Simulation summary

tetragonal SnHgTl₂S₄ (I4̄2m), (100) facet by r2SCAN meta-GGA -> surface energy 0.17 J/m2
tetragonal La₂BaSe₄ (I4̄2d) by HSE06 hybrid DFT -> theoretical band gap 2.57 eV
tetragonal Sn₂Rh (I4/mcm) by r2SCAN meta-GGA -> formation energy -0.36 eV/atom
trigonal yttrium oxide fluoride by G0W0@r2SCAN -> least direct gap by G0W0 from r2SCAN 7.62 eV, excess of the least direct gap over the band gap by G0W0 from r2SCAN 0.00 eV; vs expt.: band gap 7.2 eV (powder)
tetragonal Ca₄As₂S (I4̄2d) by diffusion Monte Carlo on cohesion (with LDA's fixed nodes, against r2SCAN) -> correction by diffusion Monte Carlo to the cohesive energy -0.24 eV per atom
orthorhombic Sc₃Te (Cmcm) by r2SCAN meta-GGA -> formation energy -0.68 eV/atom
cubic Cr₂AgS₄ (Fd3̄m) by r2SCAN meta-GGA -> density 4.33 g/cm³, energy above competing phases 5 meV/atom, cohesive energy 3.89 eV/atom, states at Fermi level 0.37 per eV per atom
tetragonal Sc₄GeTe₂ (I4̄2d) by r2SCAN meta-GGA -> volume 22.2 Å³/atom
Fe3Sn4 (C2/m), (20-1) surface by r2SCAN meta-GGA -> surface energy 0.88 J/m2
Ti3C2N (P-3m1), (10-12) surface by r2SCAN meta-GGA -> work function 3.68 eV
wurtzite lithium chloride by r2SCAN meta-GGA -> formation energy -2.07 eV/atom; vs expt.: LiCl (phase not stated): formation enthalpy -97.6 kcal/mol, or -2.12 eV/atom (from solid metal and gaseous halogen)
hexagonal tripotassium antimonide by r2SCAN meta-GGA -> theoretical band gap 0.81 eV; vs expt.: band gap 1.1 eV (α)